Simulation summary

When CuLi2As (F-43m) is calculated with r2SCAN meta-GGA, the static dielectric constant ε0 is 22.6.
We ran r2SCAN+rVV10 on PbI2 (Pmma) and found that its static dielectric constant ε0 is 16.5. Measurements on PbI2 (P-3m1) find a static permittivity of 20.8.
We ran r2SCAN meta-GGA on SnBaGe3O9 (P-6c2) and found that its static dielectric constant ε0 is 8.8. As measured, it has a static permittivity of 8.53 (powder, microwave measurement at 14.41 GHz).
We ran r2SCAN+rVV10 on TlNbI6 (R-3) and found that its static dielectric constant ε0 is 42.0.
When NbAgO3 (Pmc21) is calculated with r2SCAN meta-GGA, the static dielectric constant ε0 is 60.9. Experiment gives NbAgO3 (Pbcm) a static permittivity of 120 (powder, dielectric measurement at 1 MHz).
We ran r2SCAN+rVV10 on Rb2GeIBr3 (Cm) and found that its static dielectric constant ε0 is 32.4.
We ran r2SCAN meta-GGA on CdSbSe2I (R3m) and found that its static dielectric constant ε0 is 63.8.
We ran r2SCAN meta-GGA on ordered PtSe0.5S0.5 (P-4m2) and found that its static dielectric constant ε0 is 14.9.
We ran HSE06 hybrid DFT on CsLuC2O6 (R-3m) and found that its static dielectric constant ε0 is 6.9.
When MoNa2O3S (P21/m) is calculated with r2SCAN+rVV10, the static dielectric constant ε0 is 6.4.
When HfSiO4 (I41/amd) is calculated with r2SCAN+rVV10, the static dielectric constant ε0 is 11.5. Measurements on it find a static permittivity of 9.71 (powder, LCR meter at 1 MHz).
We ran r2SCAN+rVV10 on Th2Tl3NaTe6 (C2/m) and found that its static dielectric constant ε0 is 18.6.
When Cd2B2O5 (P-1) is calculated with r2SCAN meta-GGA, the static dielectric constant ε0 is 9.0.
When VO2F (Cc) is calculated with r2SCAN meta-GGA, the static dielectric constant ε0 is 23.6.
When Al2InAs3 (Imm2) is calculated with r2SCAN+rVV10, the static dielectric constant ε0 is 11.5.
When Y2C3N6 (C2/m) is calculated with r2SCAN meta-GGA, the static dielectric constant ε0 is 8.1.
We ran r2SCAN meta-GGA on Be2LiF5 (P21) and found that its static dielectric constant ε0 is 3.8.
We ran r2SCAN+rVV10 on BaF2 (P-3m1) and found that its static dielectric constant ε0 is 9.9. When BaF2 (fluorite, Fm-3m) is measured, the static permittivity is 7.33 (single crystal, at 1 MHz).
We ran r2SCAN meta-GGA on melilite-type Be2LiNa2F7 and found that its static dielectric constant ε0 is 6.4.
We ran r2SCAN meta-GGA on Na2BeN4 (Aea2) and found that its static dielectric constant ε0 is 7.7.
We ran r2SCAN meta-GGA on AgNaCl2 (P4/mmm) and found that its static dielectric constant ε0 is 8.4.
When Sn2GaTlSe6 (P1) is calculated with r2SCAN+rVV10, the static dielectric constant ε0 is 16.9.
When Ba3CaLa8Se16 (P-4) is calculated with r2SCAN+rVV10, the static dielectric constant ε0 is 20.0.
We ran HSE06 hybrid DFT on Ca2Te3O8 (C2/c) and found that its static dielectric constant ε0 is 11.4.